r2SCAN meta-GGA predicts that orthorhombic InNi2 (space group No. 62) (under uniaxial strain of +1% in the [001] direction) has a longest In bond length in the first coordination shell of 3.011 Å and an avg. transverse strain εT of -0.338 %.
evGW@r2SCAN predicts that trigonal Zn4CdMgO6 (space group No. 143) (ε_biax = +3% in the (0001) plane, all other strains zero) has a calculated band gap Eg of 3.07 eV.
rigid-ion Morse (force field) predicts that ordered inverse spinel TiZn2O4 has a volume of 10.7 Å^3/atom. Experiment gives it a volume of 10.81 Å³/atom (diffraction).
HSE06 hybrid DFT predicts that trigonal SnTiHfS6 (space group No. 156) has a calculated smallest direct gap of 1.488 eV.